Computed values

Task: estimate the r2SCAN result for orthorhombic VMg₂BiO₆ (Pnma).
Answer: static permittivity 12.1

Q: What does r2SCAN+D3 give for monoclinic barium pentatitanate (BaTi₅O₁₁) (P2₁/c)?
A: The static permittivity is 45.7.
Experimentally, it has a static permittivity of 42 (ceramic, microwave frequency, sintered at 1120 C).

Task: estimate the revPBE result for orthoferrite TmFeO₃.
Answer: static permittivity 54.3

Q: What does LDA give for tetragonal zirconium(IV) silicate (ZrSiO₄) (I4₁/amd)?
A: The static permittivity is 12.1.
As measured, ZrSiO4 (I41/amd) has a static permittivity of 12.5 (zircon).

Q: What does PBE0 give for cubic scandium sesquioxide?
A: The static permittivity is 14.7.
In the lab, it shows a static permittivity of 14.

Q: What does r2SCAN+D3, with HSE06's ε∞ give for CaCuP2O7 (P21/c)?
A: The static permittivity is 7.5.
Experiment gives it a static permittivity of 7.33 (ceramic, microwave frequency).

Task: estimate the PBE0 result for kyawthuite (bismuth antimonate) (C2/c).
Answer: static permittivity 18.5
Experiment gives it a static permittivity of 20.1 (powder, dielectric measurement at 1 MHz).

Q: What does r2SCAN0 give for grossular garnet Al₂Ca₃Si₃O₁₂?
A: The static permittivity is 8.2.
As measured, it has a static permittivity of 7.6 (grossularite garnet).

Task: estimate the PBE+D3 result for α-aluminum(III) oxide (R3̄c).
Answer: static permittivity 10.5
Measurements on it find a static permittivity of 9 (corundum, 298 K, at 60 Hz).

Task: estimate the RPBE result for triclinic barium zinc diphosphate (BaZnP₂O₇) (P1̄).
Answer: static permittivity 11.2

Task: estimate the r2SCAN+D3 result for monoclinic strontium yttrium niobate (Sr₂YNbO₆) (P2₁/c).
Answer: static permittivity 29.3
In the lab, it shows a static permittivity of 32 (ceramic, microwave frequency).

Task: estimate the PBE result for orthorhombic praseodymium scandium oxide (PrScO₃) (Pnma).
Answer: static permittivity 27.6
Experiment gives PrScO3 (Pnma) a static permittivity of 29 (film, along b, microwave microscopy).

Task: estimate the PBE0 result for paratellurite (tellurium(IV) oxide).
Answer: static permittivity 19.6
In the lab, it shows a static permittivity of 23.4 (single crystal, 298 K).

Q: What does PBE+D3 give for monoclinic Ga₂BaGe₂O₈ (P2₁/c)?
A: The static permittivity is 7.8.
As measured, it has a static permittivity of 7 (P21/a, ceramic, at ~13 GHz, 98% dense).

Q: What does HSEsol give for tetragonal potassium azide (I4/mcm)?
A: The static permittivity is 5.6.
Measurements on it find a static permittivity of 6.9.

Q: What does RPBE give for normal spinel magnesium aluminium oxide?
A: The static permittivity is 8.9.
Measurements on MgAl2O4 (Fd-3m) find a static permittivity of 8.2 (spinel, ceramic, at 1 kHz).